Computed values

Within WC, Rh3Pt in P63/mmc, #194 is found to have a computed band gap of 0.0 eV.
Within hybrid DFT (HSE06), a (110)-oriented surface of HfPdAgAl in F-43m, #216 (6.8 Å film) is found to have a computed band gap of 0.0 eV.
Within DFT (r2SCAN), Al4CN2S in I-42m, #121 is found to have a computed band gap of 1.3 eV.
Within HISS+SOC, the (110) surface of TaRh2Ga in P4/mmm (6.1 Å film) is found to have a computed band gap of 0.0 eV.
A (110)-oriented surface of CaLaAuZn in F-43m, #216 (7.7 Å film) was studied in hybrid DFT (HSE06), where its computed band gap equals 0.0 eV.
Within vdW-DF-C09, W3RuIr2 in P4/mmm, #123 is found to have a computed band gap of 0.0 eV.
The (100) surface of Zr2Zn3 in Fdd2 (9.3 Å film) was studied in HSE12s, where its computed band gap equals 0.0 eV.
ordered V2Al0.75Ga0.25 in Immm, #71 was studied in DFT (r2SCAN), where its computed band gap equals 0.0 eV.
Ti2Ni2AlBi in I-42d, #122 was studied in DFT (r2SCAN), where its computed band gap equals 0.6 eV.
RaAg2SiS4 in I222, #23 was studied in hybrid DFT (HSE06), where its computed band gap equals 2.1 eV.
Within hybrid DFT (HSE06), a (010) film of RuCuO4 (about 9 Å thick ({100} on the underlying tetragonal axes), with Se for the outermost O) is found to have a computed band gap of 0.0 eV.
The (100) surface of Be2Pr2GeO7 in P-421m (3.8 Å film) was studied in hybrid DFT (HSE06) (remark: not the ground state), where its computed band gap equals 4.1 eV.
Within HSEsol, a (100)-oriented surface of FePdNi4 in C2/m, #12 (15.1 Å film) is found to have a computed band gap of 0.0 eV.
Within HISS, RhPt2Zn in R-3m, #166 is found to have a computed band gap of 0.0 eV.
Ag in Fm-3m was studied in DFT (PBEsol), where its computed band gap equals 0.0 eV. In experiments on it, the band gap is 0 eV (a metal, no gap).
A (100)-oriented surface of Zr4PtCu in I422, #97 (6.6 Å film) was studied in hybrid DFT (HSE06), where its computed band gap equals 0.0 eV.